Calculated properties

CuPt-ordered Ga0.5Al0.5As; SevenNet-0 (machine-learned potential) (remark: without LO-TO splitting); highest optical phonon frequency at Γ 293 cm^-1
InCu7O4 (C2/m); MACE-MPA-0 (machine-learned potential) (remark: without LO-TO splitting); highest optical phonon frequency at Γ 627 cm^-1
ZnGeN2 (R3m); DFT (PBEsol) (remark: without LO-TO splitting); highest optical phonon frequency at Γ 767 cm^-1 [experiment: ZnGeN2 (Pna21): highest zone-centre phonon 785.9 cm⁻¹ (single crystal, polarized micro-Raman)]
TiFe2Pd (P4mm); EAM (force field) (remark: doubtful: it relaxed to a cell whose proportions differ from the given one's by over 8%; without LO-TO splitting); highest optical phonon frequency at Γ 266 cm^-1